Simulation summary

[optPBE-vdW] AuAgIn4 [P4/mmm, no. 123]: electronic density of states near the Fermi level (within about 0.2 eV) = 0.371 states/eV per atom
[PBEsol+U] CdHg2ZnTe3S [Pm, no. 6]: computed energy gap = 0.00 eV
[r2SCAN] Pt2Cd [P-3m1, no. 164]: phonon resistivity ρph perpendicular to c at room temperature = 5.282 μΩ-cm, c-axis electron-phonon resistivity at room temperature = 12.54 μΩ-cm, electron-phonon coupling strength λ = 0.226, electronic mean free path at room temperature = 15.93 nm
[r2SCAN] Ba2SiAl [R3m, no. 160]: formation energy per atom = -0.37 eV/atom
[r2SCAN] Cd2HfSnO6 [R3, no. 146], -3% (0001) biaxial strain: total (electronic + ionic) dielectric constant = 16.3
[HSE06] SrN6 [Fddd, no. 70], pressure: 2.5 GPa: computed energy gap = 5.02 eV
[MACE-MPA-0 (machine-learned potential)] Zr2NS [P6_3/mmc, no. 194]: single-crystal elastic constant C44 = 102.4 GPa, Poisson's ratio (Hill) = 0.256, longitudinal sound velocity vl (polycrystalline) = 6.785 km s⁻¹, transverse wave speed cT in a polycrystalline solid = 3.887 km s⁻¹, elastic Debye temperature θD = 518.6 K
[PBEsol] NaInF2Cl2 [P4/mmm, no. 123] (remark: without LO-TO splitting): highest phonon wavenumber at q = 0 (without LO–TO splitting) = 547 cm-1
[r2SCAN] InAl2N3 [I-4m2, no. 119], pressure: 10 GPa: a = 3.177 Å, lattice constant c = 13.55 Å, mass density = 5.122 g/cm³, average nearest-neighbor distance ⟨dNN⟩ = 1.914 Å, distance from indium to the closest atom in its first coordination shell = 2.103 Å, maximum distance from In to its first-shell neighbors = 2.103 Å
[PBEsol] strontium zirconate [R3c, no. 161]: volume = 13.8 Å³/atom [experimental value: SrZrO3 (Pnma): volume 13.79 Å³/atom (diffraction)]
[r2SCAN+D3(BJ)-ATM] CdB2O4 [Cccm], +1.6% uniaxial strain along [100]: computed direct gap Eg,dir = 3.843 eV
[HSE06] W5Ru3 [P-4m2, no. 115]: computed energy gap = 0.00 eV
[r2SCAN+rVV10] mercury(II) cyanamide [P2_1/c, no. 14]: volume = 15.0 Å³/atom [experimental value: volume 15.25 Å³/atom (diffraction)]
[WC] Cd2Mg2HgZnS6 [Cm, no. 8]: volume = 23.6 Å³/atom
[PBEsol] Rh2PdGa [I4/mmm]: compression modulus = 226 GPa
[LDA] Li4CuNF2 [Immm, no. 71]: average electron effective mass = 0.59 mₑ
[GAM] Zr2Ag3 [I4/mmm, no. 139]: electronic density of states near the Fermi level (within about 0.2 eV) = 1.165 states/eV per atom, single-crystal elastic constant C11 = 96.75 GPa, single-crystal elastic constant C12 = 99.82 GPa, single-crystal elastic constant C13 = 84.59 GPa, single-crystal elastic constant C33 = 110.3 GPa, single-crystal elastic constant C44 = 62.84 GPa
[r2SCAN+D3(BJ)-ATM] CaInAsO [P6_3mc, no. 186]: average electron effective mass = 0.18 mₑ
[r2SCAN] rhombohedral aluminum carbide, uniaxially strained by -2.4% along [11-20] (remark: without LO-TO splitting): highest phonon wavenumber at q = 0 (without LO–TO splitting) = 885 cm-1 [experimental value: Al4C3 (R-3m): highest zone-centre phonon 864 cm⁻¹ (the highest of six Raman-active modes, at room temperature, by Raman spectroscopy, on a powder)]
[PBEsol] Ca2ZnAsSb [Cmc2_1, no. 36]: formation energy per atom = -0.89 eV/atom
[r2SCAN+D3(BJ)-ATM] ZnN6 [P2_1/c, no. 14], uniaxially strained by -1.5% along [010]: volume = 13.5 Å³/atom
[SCAN] InAl2P2Sb [I-4m2, no. 119]: harmonic mean of the directional hole effective masses = 0.234 mₑ
[AM05] CaVZnF6 [P312], +3.6% biaxial strain in the (0001) plane: computed energy gap = 0.46 eV
[r2SCAN] HfPtGe2 [P4/nmm, no. 129], in the HfCoGe2 lattice: electronic density of states near the Fermi level (within about 0.2 eV) = 0.386 states/eV per atom